Simulation summary

formula  symmetry  system  theory  remark  result  experiment
Zr2YN3  I4/mmm, #139  -  LAK  -  density of states within about 0.2 eV of the Fermi level 0.267 states/eV per atom  -
MgSc4Ag2Zn  R-3m  -  r2SCAN meta-GGA  -  elastic constant C33 146.3 GPa; elastic constant C44 27.21 GPa; Poisson's ratio (Hill average) 0.306; longitudinal speed of sound in a polycrystal 4.925 km/s; transverse speed of sound in a polycrystal 2.603 km/s; elastic Debye temperature 317.7 K  -
hcp magnesium  P63/mmc, #194  -  r2SCAN meta-GGA  -  lattice constant a 3.171 Å; lattice constant c 5.148 Å; density 1.800 g/cm³; mean distance to the nearest neighbour 3.159 Å; shortest distance from Mg to its first shell of neighbours 3.159 Å; longest distance from Mg to its first shell of neighbours 3.171 Å  a = 3.21, c = 5.21 Å (cph), density 1746 kg/m³ (293 K)
AgSr2O2Cl  R-3m, #166  -  DFT (PBEsol)  -  electron effective mass 0.62 m_e  -
Pb4Ni3Pt2  P3m1, #156  at 9 GPa  DFT-LDA  -  density of states within about 0.2 eV of the Fermi level 0.490 states/eV per atom  -
Zr5Si2C3  R-3m, #166  -  DFT (PBEsol)  without LO-TO splitting  highest zone-center phonon 609 cm-1  -
selenium trioxide (SeO3)  Cmcm, #63  at 1 GPa  HSE06+D3  -  calculated smallest direct gap 4.088 eV  -
TaVSiC3  P3m1, #156  -  r2SCAN meta-GGA  -  formation energy -0.04 eV/atom  -
MoMg2Se5  Cmcm, #63  at 15 GPa  DFT (PBEsol)  -  reflectance at 589 nm 52.53 %; extinction coefficient at 589 nm 2.997; refractive index at 193 nm 1.994; extinction coefficient at 193 nm 2.060  -
CrRuIrGa  R3m  -  DFT (PBEsol)  -  bulk modulus 260 GPa  -
Fe2Y2O5  P42/m, #84  -  PET-OMat-S (machine-learned potential)  without LO-TO splitting  highest zone-center phonon 608 cm-1  -
Ti2Hf3S5Se5  Cm, #8  -3% biaxial strain in the (010) plane, other dimensions held  r2SCAN+D3(BJ)  -  energy relative to the unstrained cell 13.41 meV/atom; mean in-plane stress, positive in tension -3.388 GPa  -
laitakarite (Bi4Se3)  R-3m, #166  -2% biaxial strain in the (10-10) plane  rVV10  -  energy relative to the unstrained cell 4.587 meV/atom; mean in-plane stress, positive in tension -1.222 GPa  -
Al12AuPtSr2  I4/mmm, #139  -  HSE06 hybrid DFT  -  bulk modulus 78 GPa  -
PdNi5  P4/mmm, #123  no spin  HSE06 hybrid DFT  doubtful: it includes the strain energy of another functional's geometry  energy relative to the ferromagnetic start 401.9 meV per Ni atom  -
NiAs-type SnPt  P63/mmc, #194  +0.75% biaxial strain in the (11-20) plane  PET-OMat-S (machine-learned potential)  -  volume 20.9 Å³/atom  unstrained SnPt (P63/mmc): volume 19.78 Å³/atom (diffraction)
MnIr2Al3  P4/mmm  -  PBEsol+SOC  -  density of states within about 0.2 eV of the Fermi level 0.445 states/eV per atom; largest spin moment on one atom 1.597 μB; largest orbital moment on one atom, in size 0.018 μB  -
Al4AgCo3  P4/mmm, #123  -  PET-MAD-S 1.6 (machine-learned potential)  -  volume 12.5 Å³/atom  -
PtCr2WC  P4/mmm, #123  +0.5% biaxial strain in the (001) plane  SevenNet-l3i5 (machine-learned potential)  -  volume 12.7 Å³/atom  -
C10H6O6  C2/c, #15  at 4.5 GPa  HSE06+D3(BJ)  without LO-TO splitting  highest zone-center phonon 3367 cm-1  -
RhAl3  P63/mmc  -  PBEsol+DMFT  -  largest lasting moment of a d shell in the paramagnet 0.000 μB; largest instantaneous moment of a d shell 1.107 μB; mass enhancement of the quasiparticles 1.016  -
AuAg  P21/m  -  BLYP  -  density of states within about 0.2 eV of the Fermi level 0.251 states/eV per atom  -
n-decane (C10H22)  -  at 2 GPa  PET-OMat-S+D3(BJ) (machine-learned potential)  -  volume 6.5 Å³/atom  C10H22 (P-1) at ambient pressure: volume 7.93 Å³/atom (150 K, diffraction)
Zr4Ca4O11  Amm2, #38  -  r2SCAN meta-GGA  -  calculated band gap 0.46 eV  -